RbAlSi (rubidium aluminum silicide) [P4/nmm, No. 129] by r2SCAN meta-GGA → volume per atom 27 Å^3/atom
ScNi3Ru3P4 [P-6] by r2SCAN meta-GGA → volume per atom 13 Å^3/atom
BaZnF4 (barium zinc fluoride) [I41/a, No. 88] by r2SCAN meta-GGA → volume per atom 17 Å^3/atom; vs experimental value: BaZnF4 (Cmc21): volume 14.83 Å³/atom (150 K, diffraction)
Ni12Sn3Te2 [Cmmm] by r2SCAN meta-GGA → volume per atom 14 Å^3/atom
Ga2SeS [P-3m1, No. 164] by r2SCAN+D4 → volume per atom 23 Å^3/atom
KCoS2 (potassium cobalt sulfide) [P4/nmm, No. 129] by DFT (PBE) → volume per atom 22 Å^3/atom
Cs3ZnCl5 (cesium zinc chloride) [I4/mcm, No. 140] by r2SCAN+rVV10 → volume per atom 33 Å^3/atom; vs experimental value: volume 34.39 Å³/atom (292 K, diffraction)
Li2Ac3Rh7 [R3m] by r2SCAN meta-GGA → volume per atom 19 Å^3/atom
Na2PbHg3Cl12 [P2/m] by HSE06+D3 → volume per atom 27 Å^3/atom
rock-salt CsBr [Fm-3m, No. 225] by r2SCAN+rVV10 → volume per atom 47 Å^3/atom
RaNiSi (radium nickel silicide) [P4/nmm, No. 129] by r2SCAN meta-GGA → volume per atom 29 Å^3/atom
BaCuTeF [P4/nmm, No. 129] by r2SCAN meta-GGA → volume per atom 23 Å^3/atom
Ba3Ca2LaSi3 (barium calcium lanthanum silicide) [Pmmn, No. 59] by DFT (PBE) → volume per atom 34 Å^3/atom
ScHfV2Si2 (scandium hafnium vanadium silicide) [I4mm, No. 107] by r2SCAN meta-GGA → volume per atom 16 Å^3/atom
ThAuAs (thorium gold arsenide) [Pnma, No. 62] by r2SCAN+rVV10 → volume per atom 23 Å^3/atom
ScAlCO [P3m1] by r2SCAN+rVV10 → volume per atom 12 Å^3/atom; vs experimental value: ScAlCO (R-3m): volume 11.55 Å³/atom (293 K, diffraction)
Cs2(HF2)I [P4/mbm] by r2SCAN+rVV10 → volume per atom 27 Å^3/atom
Pr6O6S5 [Amm2, No. 38] by HSE06 hybrid DFT → volume per atom 19 Å^3/atom
Tm3Co11B4 (thulium cobalt boride) [P6/mmm, No. 191] by r2SCAN meta-GGA → volume per atom 12 Å^3/atom
CeSi (cerium silicide) [Cmcm, No. 63] by DFT (PBE) → volume per atom 23 Å^3/atom; vs experimental value: CeSi (Pnma): volume 24.42 Å³/atom (diffraction)
K2Ca(CO3)2 [R-3m, No. 166] by HSE06+D3 → volume per atom 13 Å^3/atom; vs experimental value: volume 13.80 Å³/atom (diffraction)
M'-TmTaO4 by r2SCAN meta-GGA → volume per atom 12 Å^3/atom
PrZr2F11 (praseodymium zirconium fluoride) [Ibam, No. 72] by r2SCAN meta-GGA → volume per atom 15 Å^3/atom; vs experimental value: volume 15.02 Å³/atom (293 K, diffraction)
UMoO6 [R3] by r2SCAN meta-GGA → volume per atom 15 Å^3/atom; vs experimental value: UMoO6 (P21/c): volume 16.21 Å³/atom (diffraction)
Ba-La-Al compound BaLaAl4 [P6/mmm, No. 191] by r2SCAN meta-GGA → volume per atom 29 Å^3/atom
Li2PdSb (lithium palladium antimonide) [Fm-3m, No. 225] by r2SCAN meta-GGA → volume per atom 16 Å^3/atom
VMo3S7 (vanadium molybdenum sulfide) [R3, No. 146] by r2SCAN meta-GGA → volume per atom 18 Å^3/atom
K7CuSc8Cl16F16 [Fmm2] by r2SCAN meta-GGA → volume per atom 22 Å^3/atom
Lu2HgS4 (lutetium mercury sulfide) [Fd-3m, No. 227] by r2SCAN+rVV10 → volume per atom 24 Å^3/atom
LiMgI3 (lithium magnesium iodide) [C2/m, No. 12] by r2SCAN+rVV10 → volume per atom 32 Å^3/atom
PuS [R-3m] by r2SCAN meta-GGA → volume per atom 22 Å^3/atom; vs experimental value: PuS (Fm-3m): volume 21.21 Å³/atom (diffraction)
AlSb [F-43m] by r2SCAN+rVV10 → volume per atom 29 Å^3/atom; vs experimental value: volume 28.86 Å³/atom (diffraction)